Task: estimate the evGW0@r2SCAN result for CaMgS$_{2}$O$_{8}$ (space group R$\bar{3}$, #148).
Answer: theoretical band gap 9.77 eV

Task: estimate the HSE06 result for Hf$_{4}$TaW$_{3}$Si$_{4}$ (space group I$\bar{4}$2m, #121) (biaxially strained by -2.25% in the (001) plane).
Answer: theoretical band gap 0.00 eV

Q: What does HSE06 give for MgZn3Se2STe (space group Pm)?
A: The theoretical band gap is 2.08 eV.

Q: What does HSE06 give for Mo3WO12 (space group Cm)?
A: The theoretical band gap is 2.39 eV.

Task: estimate the rVV10 result for Bi$_{2}$P$_{2}$Te$_{4}$IBr$_{3}$ (space group Cm, #8).
Answer: theoretical band gap 0.49 eV

Q: What does HSE06 give for ordered Mg$_{0.5}$Zn$_{0.5}$S (space group P3m1, #156) (biaxially strained by +2.4% in the (0001) plane)?
A: The theoretical band gap is 3.42 eV.

Task: estimate the r2SCAN+D3(BJ) result for TiCuB (space group Cmcm, #63) (biaxially strained by -2.25% in the (001) plane).
Answer: theoretical band gap 0.00 eV

Task: estimate the HSE06 result for hexagonal delafossite YCuO$_{2}$ (pressure: 10 GPa).
Answer: theoretical band gap 4.15 eV
As measured, YCuO2 (phase not stated) at ambient pressure has an optical gap of 3.5 eV.

Q: What does LDA give for InGa$_{2}$BSb$_{4}$ (space group R3m, #160)?
A: The theoretical band gap is 0.00 eV.

Task: estimate the HSE06 result for YHfAu4 (space group P4/mmm).
Answer: theoretical band gap 0.00 eV

Task: estimate the HSE06 result for Mg2CuInSe4 (space group I-42m) (on the lattice of Mg2CuGaSe4).
Answer: theoretical band gap 2.05 eV

Q: What does evGW0@r2SCAN give for chalcopyrite magnesium silicon arsenide (space group I$\bar{4}$2d, #122)?
A: The theoretical band gap is 1.74 eV.
When it is measured, the optical gap is 1.83 eV (at an unstated temperature).

Task: estimate the HSE06 result for La2Ru4ZnSn3 (space group P-4m2).
Answer: theoretical band gap 0.00 eV

Q: What does HSE06 give for Mo2NiAl3 (space group R-3m)?
A: The theoretical band gap is 0.00 eV.

Task: estimate the HSE06 result for MgLaNi$_{2}$P$_{2}$ (space group P$\bar{3}$m1, #164) (ε$_{biax}$ = -1.5% in the (11$\bar{2}$0) plane, all other strains zero).
Answer: theoretical band gap 0.00 eV

Q: What does HSEsol give for NiAlGe (space group F$\bar{4}$3m, #216)?
A: The theoretical band gap is 0.00 eV.

Q: What does HSE06 give for ScHf2N (space group Cmmm)?
A: The theoretical band gap is 0.00 eV.

Task: estimate the r2SCAN result for GaAlPSb (space group P2221).
Answer: theoretical band gap 0.75 eV

Q: What does rVV10+SOC give for TaV$_{3}$S$_{4}$Se$_{4}$ (space group P3m1, #156)?
A: The theoretical band gap is 0.00 eV.

Q: What does HSE06 give for Li$_{2}$CdI$_{4}$ (space group P$\bar{4}$2m, #111)?
A: The theoretical band gap is 3.66 eV.

Q: What does r2SCAN+D3(BJ) give for SrTe (space group P63/mmc) (at 4.5 GPa)?
A: The theoretical band gap is 2.02 eV.
When SrTe (Fm-3m) at ambient pressure is measured, the smallest direct gap is 3.6 eV (optical spectroscopy).

Task: estimate the PBEsol+DMFT result for niobium(III) oxide (space group C2/c, #15).
Answer: theoretical band gap 0.00 eV

Q: What does LDA give for ε1-Cu3Ge (space group Pmmn) (+3% biaxial strain in the (010) plane)?
A: The theoretical band gap is 0.00 eV.

Q: What does vdW-DF-C09 give for Pd$_{5}$CdAs (space group P4/mmm, #123)?
A: The theoretical band gap is 0.00 eV.

Q: What does M06-SX give for Cu$_{3}$In (space group Pm$\bar{3}$m, #221)?
A: The theoretical band gap is 0.00 eV.

Q: What does PBE0 give for ordered In0.2Sc0.2Al0.6N (space group R3m) (on the lattice of InGaAl3N5)?
A: The theoretical band gap is 3.50 eV.

Task: estimate the HSE06 result for Zn2HfO4 (space group Cmmm).
Answer: theoretical band gap 3.96 eV

Task: estimate the HSE06 result for Zr2HfGeO8 (space group I-4).
Answer: theoretical band gap 5.93 eV

Q: What does r2SCAN give for ZrIr$_{2}$As$_{2}$ (space group I4/mmm, #139) (fixed ZrCo$_{2}$As$_{2}$ cell)?
A: The theoretical band gap is 0.00 eV.

Q: What does PBEsol+D3(BJ) give for potassium hexafluoroantimonate (space group Fm$\bar{3}$m, #225)?
A: The theoretical band gap is 5.56 eV.

Q: What does HSE06 give for Zr$_{2}$AuAg (space group I4/mmm, #139)?
A: The theoretical band gap is 0.00 eV.

Q: What does PBEsol+DMFT give for TiSi2C3 (space group Pmm2)?
A: The theoretical band gap is 1.16 eV.